{"formula": "Ba-Pd-Ag compound Ba2PdAg", "sg": "P21/m", "xc": "DFT (r2SCAN)", "volume [Å³ per atom]": 33.5}
{"formula": "ZrP", "sg": "Fm-3m", "xc": "DFT (r2SCAN)", "volume [Å³ per atom]": 18.5, "observed": "volume = 18.30 Å³/atom (diffraction)"}
{"formula": "zincblende beryllium selenide", "xc": "hybrid DFT (HSE06)", "volume [Å³ per atom]": 17.1}
{"formula": "zinc aluminum rhodium oxide ZnAl2Rh2O7", "sg": "P-1", "xc": "DFT (r2SCAN)", "volume [Å³ per atom]": 10.3}